Simulation summary

1. SbRhF$_6$ (#148): r²SCAN (remark: doubtful: it relaxed to a cell whose proportions differ from the given one's by over 8%) hole mass (harmonic mean over directions) 3.788 m_e
2. L12 Fe$_3$Ga (#221): OFR2 density of states within about 0.2 eV of the Fermi level 0.450 states/eV per atom, mean Fermi velocity 2.985 10⁵ m/s, spin polarisation near the Fermi level -34.27 %, largest spin moment on one atom 2.398 μB; vs measured: Fe3Ga (Fm-3m): ordered moment = 1.7 μB (for Fe)